Computed values

crystal  symmetry  case  theory  volume [Å³ per atom]  expt.
orthorhombic Fe-Al compound FeAl  Imma  at 4 gigapascals  PET-OMat-S (machine-learned potential)  12.1  FeAl (Pm-3m) at ambient pressure: volume = 12.32 Å³/atom (diffraction)
tetragonal Zr-In-Al compound ZrInAl2  P4/mmm  -  optB88-vdW  19.1  -
rhombohedral Zr3N2 (zirconium nitride)  R-3m  uniaxial strain ∥ [1-100]: +1.2%  GGA-PBEsol  14.3  -
orthorhombic ordered Cs0.5Na2.5H2F  Cmmm  -  r²SCAN  17.4  -
Sc4Y3N7  Immm  -  PET-OMat-S+D3(BJ) (machine-learned potential)  12.6  -
HfZr3Sn2N2  P3m1  -  MACE-MPA-0 (machine-learned potential)  17.3  -
orthorhombic TiNiGe (titanium nickel germanide)  Pnma  biaxial ε∥ = -1.5%, (001) plane  PET-OMat-S+D3(BJ) (machine-learned potential)  13.2  -
monoclinic CoSiP2  C2  -  r²SCAN  16.4  -
triclinic ordered Zn1.5Hg0.5WO4  P1  -  HSE  14.3  -
SrPb2Br5Cl  Cm  -  GGA-PBEsol  33.5  -
inverse perovskite Ti3InN  -  -  PET-OMat-S (machine-learned potential)  14.9  -
rhombohedral Nb-Ta-V compound Nb2Ta3V  R-3m  -  SevenNet-0 (machine-learned potential)  18.0  -